r2SCAN meta-GGA gives Mn₂Ga₅ [P4/mbm, No. 127] ((110) in-plane biaxial strain of +1.2%) (remark: doubtful) a volume of 15.2 Å³ per atom. In experiments on unstrained Mn2Ga5 (P4/mbm), the volume is 15.19 Å³/atom (293 K, diffraction).

DFT (PBEsol) predicts that zinc telluride [P6₄22, No. 181] (at 6 gigapascals) has a volume of 23.0 Å³ per atom. As measured, ZnTe (F-43m) at ambient pressure has a volume of 28.08 Å³/atom (diffraction).

MACE-MPA-0 (machine-learned potential) predicts that Zn₄Cd₆SeSTe₈ [P1, No. 1] has a volume of 32.0 Å³ per atom.

DFT (PBEsol) gives Sn₃CGe₂ [P-4m2, No. 115] (under uniaxial strain of +0.75% in the [001] direction) a volume of 23.8 Å³ per atom.

HSE06 hybrid DFT predicts that Ag₂HgSiSSe₃ [Cm, No. 8] has a volume of 25.1 Å³ per atom.

SevenNet-l3i5 (machine-learned potential) predicts that MnGeSb₂O₈ [Cmmm, No. 65] (remark: not the ground state) has a volume of 11.6 Å³ per atom.

PET-MAD-S 1.6 (machine-learned potential) predicts that KAg₂BiCl₆ [R-3, No. 148] has a volume of 31.0 Å³ per atom.

DFT (PBEsol) predicts that Ru₂HfVN₄ [R3m, No. 160] has a volume of 10.0 Å³ per atom.

rVV10 gives Kr [P63/mmc] a volume of 42.3 Å³ per atom.

DFT (PBEsol) gives Mg2SeS [P-4m2] (-1% uniaxial strain along [100]) a volume of 24.2 Å³ per atom.

DFT (PBEsol) gives MgZrPt4Ga2 [Amm2] (+1% biaxial strain in the (001) plane) a volume of 16.3 Å³ per atom.

HSE06 hybrid DFT gives MgBeZn₂Se₄ [I-42m, No. 121] a volume of 22.2 Å³ per atom.

HSE06 hybrid DFT gives Ni₂CuIn₄ [R-3m, No. 166] a volume of 19.0 Å³ per atom.

HSE06 hybrid DFT predicts that HfV₂WO₁₀ [P4, No. 75] (at 10 gigapascals) has a volume of 11.7 Å³ per atom.

r2SCAN+D3(BJ) gives Hf2Pt3SSe9 [Cm] a volume of 22.6 Å³ per atom.

TM gives TlCuO₂ [P6₃/mmc, No. 194] a volume of 15.4 Å³ per atom.